Calculated properties

Within GGA-PBEsol, the lithium tantalum niobium oxide Li₃TaNb₂O₉ (space group Cm) is found to have a hole mass (harmonic mean over directions) of 1.627 m_e.

Within rSCAN, the zinc tin oxide ZnSnO₂ (space group P4mm) (remark: doubtful) is found to have a hole mass (harmonic mean over directions) of 1.501 m_e.

the magnesium cadmium mercury sulfide Mg₂Cd₃Hg₃S₈ (space group P222) was studied in r²SCAN, where its hole mass (harmonic mean over directions) equals 0.367 m_e.

Within PBE+D3(BJ), AlBGaN₃ (space group P6₃mc) is found to have a hole mass (harmonic mean over directions) of 0.530 m_e.

Within LDA, Mo2TeS3 (space group Cm) (+2% uniaxial strain along [001]) is found to have a hole mass (harmonic mean over directions) of 0.826 m_e.

Within GLLB-SC, Bi₂GeSb₂Te₇ (space group P3m1) ((0001) biaxial strain, ε = +1.5%) is found to have a hole mass (harmonic mean over directions) of 0.071 m_e.

Within GGA-PBEsol, Al₅As₃P₂ (space group Imm2) (at the lattice parameters of Ga₅P₂As₃) is found to have a hole mass (harmonic mean over directions) of 0.315 m_e.

InGa3Se3S (space group P3m1) (-1.2% biaxial strain in the (0001) plane) was studied in PBE+D3(BJ), where its hole mass (harmonic mean over directions) equals 0.271 m_e, its energy relative to the unstrained cell equals 2.434 meV/atom and its mean in-plane stress, positive in tension equals -1.327 GPa.

the sodium magnesium lanthanum arsenide NaMg₄LaAs₄ (space group P2/m) was studied in GGA-PBEsol, where its hole mass (harmonic mean over directions) equals 0.268 m_e, its shear modulus (Hill average) equals 33.42 GPa and its Young's modulus (Hill average) equals 82.47 GPa.

the tungsten sulfide WS₂ (space group P6₃/mmc) was studied in LDA, where its hole mass (harmonic mean over directions) equals 0.631 m_e. In the lab, WS2 (single layer, P63/mmc) shows a hole mass of 0.39 m_e (monolayer, film, 300 K, parabolic fit of ARPES bands).

wurtzite MgO (space group P6₃mc) (strained +5.4% in shear between [11̄00] and [0001]) was studied in LDA, where its hole mass (harmonic mean over directions) equals 1.006 m_e.

Within GGA-PBE, Cs2Pb2Cl3I3 (space group P-4m2) is found to have a hole mass (harmonic mean over directions) of 0.163 m_e.

Within GGA-PBE, Al₆As₂P₃Sb (space group P3m1) is found to have a hole mass (harmonic mean over directions) of 0.281 m_e.

Within GGA-PBE, a sheet of BiSb₂ScSe₂Te₄ (+3% uniaxial strain along the shortest lattice vector) is found to have a hole mass (harmonic mean over directions) of 0.975 m_e, an energy relative to the unstrained cell of 4.847 meV/atom and a uniaxial stress, positive in tension of 1.655 N/m.

BaSrPt2O6 (space group P-6m2) was studied in LAK, where its hole mass (harmonic mean over directions) equals 1.921 m_e.

Pb2ZrTiO6 (space group P4mm) (+1.6% biaxial strain in the (001) plane) was studied in GGA-PBEsol, where its hole mass (harmonic mean over directions) equals 0.536 m_e, its energy relative to the unstrained cell equals 3.853 meV/atom and its mean in-plane stress, positive in tension equals 3.044 GPa.

Within GGA-PBEsol, the potassium zinc phosphide K₄ZnP₂ (space group R3̄m) (remark: doubtful) is found to have a hole mass (harmonic mean over directions) of 2.521 m_e.

Within PW91, the scandium indium nitride Sc₅In₃N₈ (space group Pmm2) (uniaxial strain ε = +2.4% along [010]) (remark: doubtful) is found to have a hole mass (harmonic mean over directions) of 0.611 m_e.

the indium gallium aluminum oxide InGaAl₂O₆ (space group Cm) ((010) biaxial strain, ε = +3%) was studied in GGA-PBEsol (remark: doubtful), where its hole mass (harmonic mean over directions) equals 2.829 m_e.

the barium zirconium titanium oxide Ba₃ZrTi₂O₉ (space group P4/mmm) (strained +4.5% in shear between [100] and [001]) was studied in GGA-PBE (remark: doubtful), where its hole mass (harmonic mean over directions) equals 1.195 m_e.

α-quartz GeO₂ was studied in GGA-PBE (remark: doubtful), where its hole mass (harmonic mean over directions) equals 4.445 m_e.

InGaSe2 (space group R3m) was studied in LDA (remark: doubtful: the gap is so narrow that the bands may be inverted), where its hole mass (harmonic mean over directions) equals 0.086 m_e.

Within r²SCAN+rVV10, SSeTe₂W₂ (space group P3m1) (external pressure of 1 GPa) is found to have a hole mass (harmonic mean over directions) of 0.860 m_e.

Within GGA-PBEsol, Li₅O₅Sb (space group C2/m) (uniaxial strain ε = +3% along [001]) (remark: doubtful) is found to have a hole mass (harmonic mean over directions) of 2.073 m_e.

Within LDA, CSi3O8 (space group R3m) is found to have a hole mass (harmonic mean over directions) of 1.405 m_e.

Within GGA-PBE, the lead hafnium titanium oxide Pb₂HfTiO₆ (space group Pmm2) (remark: doubtful) is found to have a hole mass (harmonic mean over directions) of 0.539 m_e.

Within r²SCAN, NaHSeO4 (space group P21/c) (remark: doubtful) is found to have a hole mass (harmonic mean over directions) of 6.452 m_e.

15R-SZn ((0001) biaxial strain, ε = -1%) was studied in GGA-PBE, where its hole mass (harmonic mean over directions) equals 0.422 m_e, its energy relative to the unstrained cell equals 2.087 meV/atom and its mean in-plane stress, positive in tension equals -1.494 GPa. When unstrained SZn (wurtzite, P63mc) is measured, the hole mass is 0.6 m_e.

Within LDA, AlAs₃Ga₅P₃ (space group Cm) is found to have a hole mass (harmonic mean over directions) of 0.154 m_e.

wurtzite CdS was studied in GGA-PBEsol, where its hole mass (harmonic mean over directions) equals 0.315 m_e, its shear modulus (Hill average) equals 17.49 GPa, its Young's modulus (Hill average) equals 47.98 GPa, its elastic constant C11 equals 86.94 GPa and its elastic constant C12 equals 53.30 GPa. In experiments on it, the hole mass is 0.8 m_e (density-of-states), the shear modulus is 15 GPa (hexagonal, 293 K, polycrystal average from single-crystal data), the Young's modulus is 42 GPa (hexagonal, 293 K, polycrystal average from single-crystal data), the C11 is 90.7 GPa and the C12 is 54.6 GPa (hexagonal, single crystal, 298 K).

Within mBJ, the cadmium zinc sulfide CdZn₂S₃ (space group P3m1) ((0001) biaxial strain, ε = -1.6%) is found to have a hole mass (harmonic mean over directions) of 0.788 m_e.

WMo3Te8 (space group P-6m2) was studied in rev-vdW-DF2 (remark: doubtful), where its hole mass (harmonic mean over directions) equals 1.654 m_e.